Simulation summary

- RhNiAl2 (No. 123), P = 6 GPa: PBE volume 12 Å³ per atom
- ZrTaNb4N6 (No. 156), (0001) in-plane biaxial strain of -0.75%: PBEsol lattice constant a 2.958 Å, lattice constant c 16.62 Å, density 9.595 g/cm³, mean distance to the nearest neighbour 2.185 Å, shortest distance from Nb to its first shell of neighbours 2.158 Å, longest distance from Nb to its first shell of neighbours 2.211 Å
- Ag2CuIn (No. 156): PET-OMAD-S (machine-learned potential) volume 17 Å³ per atom
- ordered Ta0.5Nb0.5N (No. 44): MACE-MPA-0 (machine-learned potential) lowest optical phonon at the zone centre (negative if imaginary) 130.3 cm⁻¹
- Pb3SiGe4 (No. 156), in the unit cell of Sn3SiGe4: PBEsol density of states within about 0.2 eV of the Fermi level 0.137 states/eV per atom
- GeSi5N8 (Pm), -1.2% biaxial strain in the (001) plane: GFN1-xTB (tight binding) hole mass (harmonic mean over directions) 1.878 m_e, energy relative to the unstrained cell 3.379 meV/atom, mean in-plane stress, positive in tension -3.940 GPa
- Sn2PbSi (No. 25): r²SCAN density of states within about 0.2 eV of the Fermi level 0.087 states/eV per atom
- In3As2Sb (P3m1): MACE-MPA-0 (machine-learned potential) volume 32 Å³ per atom
- W6CoPt (No. 123): MACE-MPA-0 (machine-learned potential) elastic constant C44 90.14 GPa, Poisson's ratio (Hill average) 0.388, longitudinal speed of sound in a polycrystal 4.319 km/s, transverse speed of sound in a polycrystal 1.849 km/s, elastic Debye temperature 251.5 K
- ZnSc2O4 (Fd-3m): LDA hole mass (harmonic mean over directions) 0.919 m_e, shear modulus (Hill average) 79.81 GPa, Young's modulus (Hill average) 208.1 GPa, elastic constant C11 260.1 GPa, elastic constant C12 134.6 GPa
- TiO2 (titanium(IV) oxide) (No. 227): PBEsol (remark: doubtful) hole mass (harmonic mean over directions) 1.261 m_e; vs measured: TiO2 (anatase, I41/amd): hole mass = 0.8 m_e
- YSc4AlN6 (No. 99): MACE-MPA-0 (machine-learned potential) formation energy -1.7 eV per atom
- thiospinel copper cobalt sulfide, (001) in-plane biaxial strain of -0.8%: PBE volume 15 Å³ per atom; vs measured: unstrained CuCo2S4 (Fd-3m): volume = 15.14 Å³/atom (diffraction)
- HfTiV2O8 (No. 3), under biaxial strain of +1.6% in the (001) plane, other dimensions fixed: PBE mean distance to the nearest neighbour 1.942 Å, shortest distance from V to its first shell of neighbours 1.913 Å, longest distance from V to its first shell of neighbours 2.053 Å
- Fe2Co3Ni3 (No. 47), (001) in-plane biaxial strain of +4.5%: CHGNet 0.3.0 (machine-learned potential) volume 11 Å³ per atom
- K2TaNbO6 (No. 99), uniaxial [100] strain of +1.5%, laterally clamped: optB88-vdW theoretical band gap 1.4 eV; vs measured: unstrained KTa0.5Nb0.5O3 (alloy): band gap = 3.6 eV
- Mn10PdAg3 (P63/mmc): PBE formation energy 0.5 eV per atom
- ordered Mg0.5Zn0.5O (No. 8), uniaxial [010] strain of +4.5%, laterally clamped: PBE mean distance to the nearest neighbour 2.014 Å, shortest distance from O to its first shell of neighbours 2.006 Å, longest distance from O to its first shell of neighbours 2.056 Å
- WCrO6 (P21), +1.8% shear strain between [001] and [100]: PBE theoretical band gap 1.2 eV
- TiMnSi2 (P21): PET-OMat-S (machine-learned potential) bulk modulus 138 GPa
- HAuO2 (No. 31): PBE density 7.245 g/cm³, mean distance to the nearest neighbour 1.396 Å, lattice constant a 3.084 Å, lattice constant b 4.572 Å, lattice constant c 7.476 Å, mean distance from the Au site to its 6 nearest neighbours 2.230 Å
- perovskite-type Mn4C, in the unit cell of Mn4N: r²SCAN density of states within about 0.2 eV of the Fermi level 1.069 states/eV per atom, spin polarisation near the Fermi level -24.89 %, largest spin moment on one atom 4.008 μB
- Mn3ZnN (Pm-3m), -1% biaxial strain in the (001) plane: PBEsol density of states within about 0.2 eV of the Fermi level 0.776 states/eV per atom, spin polarisation near the Fermi level -15.74 %, largest spin moment on one atom 1.159 μB, energy relative to the unstrained cell 4.111 meV/atom, mean in-plane stress, positive in tension -5.813 GPa; vs measured: unstrained Mn3ZnN (cubic, Pm-3m): ordered moment = 1 μB (for Mn, 4.2 K, Mn II site)
- Bi4Te3Se3, sheet, +0.75% biaxial strain in its plane: PBE ionization energy 5.7 eV